Calculated properties

Calculations on InPd₆Te₂ [No. 189] with DFT-r2SCAN yield a volume of 18.0 Å³ per atom.

Calculations on Al₈Co₂Nd [No. 55] with DFT-r2SCAN yield a volume of 16.0 Å³ per atom.

With DFT-r2SCAN, we obtain for FOSc [No. 70] a volume of 11.6 Å³ per atom. Measurements on FOSc (P21/c) find a volume of 11.46 Å³/atom (diffraction).

With DFT-r2SCAN, we obtain for Ge₄NiRh₃Y₂ [No. 115] a volume of 17.2 Å³ per atom.

Calculations on CaFeO₆SnSr [No. 216] with r²SCAN+U yield a volume of 12.2 Å³ per atom.

Calculations on AlNaO₈Si₃ [No. 7] with DFT-r2SCAN yield a volume of 13.2 Å³ per atom. Experiment gives AlNaO8Si3 (P-1) a volume of 12.77 Å³/atom (diffraction).

Calculations on C₁₆H₁₆F₃NO₄ [No. 2] with r²SCAN+rVV10 yield a volume of 8.8 Å³ per atom.

Calculations on Y2CrN4 [P21/m] with DFT-r2SCAN yield a volume of 13.3 Å³ per atom.

Calculations on NiTi₄Zr [No. 123] with DFT-r2SCAN yield a volume of 16.9 Å³ per atom.

With DFT-r2SCAN, we obtain for CuGe₃Rh₂Sr₂ [No. 38] a volume of 20.0 Å³ per atom.

With r²SCAN+rVV10, we obtain for At₃Ba₆BiSb₂ [No. 12] a volume of 46.9 Å³ per atom.

With DFT-r2SCAN, we obtain for TbCrB4 [Pbam] a volume of 9.9 Å³ per atom.

With r²SCAN+U+rVV10, we obtain for Br₂F₂FeTl₂ [No. 12] a volume of 23.3 Å³ per atom.

With DFT-r2SCAN, we obtain for O₈P₂SmTb [No. 119] a volume of 12.4 Å³ per atom.

With DFT-r2SCAN, we obtain for Cu₄IrZn₄ [No. 139] a volume of 12.7 Å³ per atom.

Calculations on C₄CaMn₃O₁₂ [No. 155] with r²SCAN+U yield a volume of 11.1 Å³ per atom.

Calculations on CLi₂O₇PV [No. 4] with r²SCAN+U yield a volume of 10.9 Å³ per atom.

With DFT-r2SCAN, we obtain for Cu₃InS₄ [No. 31] a volume of 19.1 Å³ per atom.

Calculations on Br₄CrK₂ [No. 123] with r²SCAN+U+rVV10 yield a volume of 33.5 Å³ per atom.

Calculations on BaCuSb₂Te₄ [No. 63] with r²SCAN+rVV10 yield a volume of 31.5 Å³ per atom.

Calculations on Ti2Co [I4/mmm] with DFT-r2SCAN yield a volume of 14.4 Å³ per atom. As measured, Ti2Co (Fd-3m) has a volume of 12.70 Å³/atom (diffraction).

With r²SCAN+U, we obtain for Mn2PuO6 [Pnnm] a volume of 12.3 Å³ per atom.

Calculations on B₄OsPu [No. 55] with DFT-r2SCAN yield a volume of 10.3 Å³ per atom.

With r²SCAN+rVV10, we obtain for PbSiTe₄Tl₂ [No. 121] a volume of 33.1 Å³ per atom.